Simulation summary

## tetragonal Mg36TcIr17 (P4/mmm, tetragonal)
GGA-PBEsol results
max. atomic moment: 1.09 μB
spontaneous magnetization: 0.00 T
abs(P(E_F)): 0.00 %
magnetic energy difference ΔE = E_other − E_FM (lowest-energy other order): -4 meV per magnetic atom

## ilmenite-type calcium stannate
r2SCAN+rVV10 results
elongation of the equilibrium crystal habit: 1
Wulff shape flatness: 1.26
fractional area of the dominant set of symmetry-equivalent faces on the Wulff polyhedron: 33 %
mean surface energy of the equilibrium morphology: 1.32 J m-2
formation energy at a particle size of 5 nm: -2.416 eV per atom
sphericity (Wulff construction): 0.94

## tetragonal Ti4MoIr3(100) surface (I4/mmm, tetragonal)
RPBE results
RPBE ΔE_ads(*H): -1.006 eV

## SrNb4O6 (P4/mmm)
GGA-PBEsol results
theoretical band gap E_g: 0.00 eV

## BaB2Se6 (Cmce)
r2SCAN, without spin-orbit coupling, over all directions results
effective mass of electrons: 1.43 m0

## Y2OS2 (P21/c), (011) surface
r2SCAN+rVV10 results
remark: about 0.7 eV more on a face of like energy
semi-local DFT electron affinity (EA): 2.76 eV
semi-local DFT ionization potential (IP): 5.67 eV

## beta-dicalcium silicate (P2_1/c, monoclinic)
G0W0 with the Bethe-Salpeter equation (from r2SCAN) results
theoretical optical bandgap at the G0W0/BSE level: 7.14 eV
energy of the lowest-lying direct excitonic state at the G₀W₀+BSE level: 7.14 eV
theoretical electron–hole binding energy counted in the optical gap E_opt: 0.71 eV

## monoclinic Zn3In2Se6 (Cm, monoclinic)
HSE results
theoretical band gap E_g: 1.80 eV

## InGeSe3 (P-31m), (0001) surface
r2SCAN+rVV10 results
ionization potential (IP): 6.19 eV

## triclinic AsTeSe2(01-1) surface (P1, triclinic)
r2SCAN+rVV10 results
remark: from the mean of two faces 0.7 eV apart
semi-local DFT electron affinity (EA): 4.66 eV
semi-local DFT ionization potential (IP): 5.17 eV

## orthorhombic Rb2SnO2 (P2_12_12_1, orthorhombic)
HSE results
theoretical band gap E_g: 3.02 eV

## tetragonal VNi4Pt4 (I4/mmm, tetragonal)
r²SCAN results
bulk elastic modulus: 242 GPa

## orthorhombic Mg3Te2Se(100) surface (Cmc2_1, orthorhombic)
G0W0 from r2SCAN, with the vacuum from r2SCAN results
G₀W₀ ionisation potential (IP): 7.44 eV
electron affinity χ at the G_0W_0 level: 3.28 eV

## monoclinic palladium pyrophosphate (C2/c, monoclinic)
r²SCAN results
cell volume per atom: 12.7 Å3/atom

## Ba2CdSb2 (Cmc21), (010) surface
r2SCAN+rVV10 results
surface energy σ: 0.65 J m-2

## hexagonal Sr3Ta6Si4O26 (P-62m, hexagonal)
HSE results
cell volume per atom: 13.6 Å3/atom
lab value: volume 13.47 Å³/atom (diffraction)